Calculated properties

1. Zn₂HgCdTe₄ (space group I-4): Stillinger-Weber (force field) shear modulus (Hill average) 18.59 GPa, Young's modulus (Hill average) 49.34 GPa, elastic constant C11 66.53 GPa, elastic constant C12 35.89 GPa, elastic constant C13 38.71 GPa, elastic constant C33 68.49 GPa
2. AlFe (space group Imma), biaxial ε∥ = +1%, (001) plane: r2SCAN volume 12.9 Å³/atom; vs experiment: unstrained AlFe (Pm-3m): volume = 12.32 Å³/atom (diffraction)
3. NbAlSr₂O₆ (space group Fm-3m): HSE06 calculated band gap 4.61 eV
4. GaPdHf (space group P-6m2): r²SCAN+SOC density of states within about 0.4 eV of the Fermi level 0.644 states/eV per atom
5. Tl₂MoNaF₆ (space group Fm-3m), biaxial ε∥ = -1%, (111) plane: r²SCAN+rVV10 largest spin moment on one atom 1.950 μB, energy relative to the unstrained cell 0.695 meV/atom, mean in-plane stress, positive in tension -0.719 GPa
6. Hg2Mg2S3Se (space group Pmm2): HSE06 (remark: without LO-TO splitting) top optical phonon 363 cm-1
7. AgSnGaF6 (space group P312), at 5 GPa: r2SCAN lattice constant a 5.678 Å, lattice constant c 4.504 Å, density 5.419 g/cm³, mean distance to the nearest neighbour 1.995 Å, shortest distance from Sn to its first shell of neighbours 2.362 Å, longest distance from Sn to its first shell of neighbours 2.362 Å
8. Ti6CoCuRh4 (space group I4/mmm): HSE06 (remark: doubtful: the cell and its end members may not have kept one structure) energy of mixing from Ti3CoRh2 and Ti3CuRh2 in the P4/mmm structure 1.341 meV/atom
9. InAgS₂ (space group P3m1): OFR2 (remark: doubtful) mean Fermi velocity 2.537 10⁵ m/s
10. CoCN₂ (space group P6₃/mmc), biaxial ε∥ = -1%, (0001) plane: HSE06 (remark: without LO-TO splitting) top optical phonon 2049 cm-1
11. Na2ClBr (space group P4/mmm): r2SCAN volume 24.0 Å³/atom
12. CoAgP (space group F-43m), same cell size and shape as RhCoP: r2SCAN density of states within about 0.2 eV of the Fermi level 0.388 states/eV per atom, mean Fermi velocity 6.246 10⁵ m/s, spin polarisation near the Fermi level 9.61 %, largest spin moment on one atom 1.154 μB
13. Ga3AlN2As2 (space group Cm): PET-OMat-S (machine-learned potential) (remark: without LO-TO splitting) top optical phonon 514 cm-1
14. cubic diamond (C), +3.38% [001]/[110] shear strain: HSE06 lowest optical phonon at the zone centre (negative if imaginary) 1329 cm⁻¹
15. Ba2MgCaSe4 (space group P2/m): r2SCAN (remark: without LO-TO splitting) top optical phonon 221 cm-1
16. LaK₂RbCl₆ (space group R3), under uniaxial strain of +4.5% in the [0001] direction, other dimensions fixed: r2SCAN calculated band gap 5.24 eV